RhCo (R-3m); PBE; magnetic moment: 1.1 μB/atom
Ba2SrV6O18 (C222); PBE+U; magnetic moment: 0.0 μB/atom
L12 Pd3Fe (Pm-3m), biaxially strained by -1.2% in the (001) plane; PBE; magnetic moment: 1.1 μB/atom [experiment: unstrained Pd3Fe (Pm-3m): saturation moment per atom = 1.147 μB (experimental moment per unit cell)]
SnMo2ReS8 (P-6m2); PBE+D3(BJ); magnetic moment: 0.0 μB/atom
Ca3Co2TiO8 (P21); r2SCAN; magnetic moment: 0.0 μB/atom
Mo3Co (Pm-3n); PBEsol; magnetic moment: 0.3 μB/atom
RbCuAlN2 (P-4m2), biaxially strained by -1% in the (001) plane; PBE; magnetic moment: 0.1 μB/atom
Li4Fe3CoSe8 (R-3m); LDA; magnetic moment: 0.2 μB/atom
spinel MnIn2O4, biaxially strained by +1.5% in the (001) plane; PBE+U; magnetic moment: 0.0 μB/atom
Cu4GeSiO8 (I-4); HSE06; magnetic moment: 0.3 μB/atom
Fe2CoNi (P2/m); PBE; magnetic moment: 1.9 μB/atom
AlCo (C2/m); PBEsol; magnetic moment: 0.2 μB/atom
Gd2O2Te (I4/mmm); PBE0; magnetic moment: 2.8 μB/atom
NiPd (R-3m); r2SCAN; magnetic moment: 0.6 μB/atom
Mn2GaAlSn2 (P4mm), spins alternating (001) planes; PBE; magnetic moment: 0.0 μB/atom
Eu2Rh5B4 (Fmmm); PBE+U; magnetic moment: 1.3 μB/atom
KLaMn2O6 (P4/mmm), (001)-layered antiferromagnetic order; PBEsol; magnetic moment: 0.0 μB/atom
PbGeMo2Te6 (R3); HSE06; magnetic moment: 0.4 μB/atom
MnMoS3 (P21/m), keeping the TiMoS3 lattice; LDA; magnetic moment: 0.5 μB/atom
Mn6ZnGeC2 (P4/mmm), ε_[001] = +0.5%, uniaxial; PBE; magnetic moment: 0.8 μB/atom
Ru3Co2Ni (P4/mmm); PBE; magnetic moment: 0.6 μB/atom
CuAlCr4S8 (F-43m); PBE; magnetic moment: 0.9 μB/atom
FeCoNi (I4mm); PBEsol; magnetic moment: 1.6 μB/atom [experiment: Fe0.3333Co0.3333Ni0.3333 (alloy, Fm-3m): saturation moment per atom = 1.7 μB (5 K, SQUID magnetometry)]
Ca2TiMnO6 (Fm-3m), keeping the Sr2TiMnO6 lattice; PBE; magnetic moment: 0.3 μB/atom